{"compound": "MgAl3GeN5", "space_group": "Pmn21", "method": "DFT (r2SCAN)", "magnetization M [μB/atom]": 0.00}
{"compound": "CuPt-ordered Ga2AsP", "space_group": "R3m", "method": "DFT (r2SCAN)", "mass per unit volume [g/cm^3]": 4.74, "formation energy with respect to competing phases [meV atom⁻¹]": 10, "cohesive energy E_c [eV atom⁻¹]": 3.46}
{"compound": "Zr7TiN8", "space_group": "Fm-3m", "method": "DFT (r2SCAN)", "mass per unit volume [g/cm^3]": 7.04, "formation energy with respect to competing phases [meV atom⁻¹]": 39, "cohesive energy E_c [eV atom⁻¹]": 7.08, "N(E_F) [per eV per atom]": 0.33}
{"compound": "Be2SnGeP4", "space_group": "P2221", "method": "DFT (r2SCAN)", "bulk elastic modulus [GPa]": 84}
{"compound": "Mg2SeS", "space_group": "R-3m", "method": "DFT (r2SCAN)", "ΔH_f [eV atom⁻¹]": -1.56}
{"compound": "Hf2ReRh", "space_group": "Fm-3m", "method": "DFT (r2SCAN)", "atomic volume [Å3/atom]": 17.2}
{"compound": "LiGaO2", "space_group": "R-3m", "system": "temperature: 300", "measured": "LiGaO2 (Pna21): thermal conductivity = 17 W/(m K) (single crystal, 295 K, 3-omega)", "method": "Boltzmann equation in PET-MAD, on a structure that the potential relaxed and DFT didn't", "proportion of lattice thermal conductivity due to interband phonon tunnelling at 300 K (Boltzmann transport, machine-learned interatomic potential) [%]": 4.27, "four-phonon scattering fraction for heat-carrying phonons at 300 K (BTE, MLIP) [%]": 9.4, "phonon MFP at 50% of cumulative κ_L at 300 K from the Boltzmann transport equation with an MLIP [nm]": 15.4, "lattice thermal conductivity along the a axis at 300 K from the Boltzmann transport equation with a machine learning interatomic potential [W m⁻¹ K⁻¹]": 12.03, "b-axis lattice thermal conductivity at 300 K (machine-learned interatomic potential, phonon BTE) [W m⁻¹ K⁻¹]": 12.03, "lattice thermal conductivity κ_L in the c direction at 300 K from the phonon BTE with a machine learning interatomic potential [W m⁻¹ K⁻¹]": 5.65}
{"compound": "Li4Al3NbO8", "space_group": "R3m", "system": "element: O", "method": "r²SCAN, with a core hole", "site-averaged oxygen 1s XPS binding energy calculated with a core hole [eV]": 531.08, "span of 1s XPS binding energies over all oxygen sites [eV]": 0.64}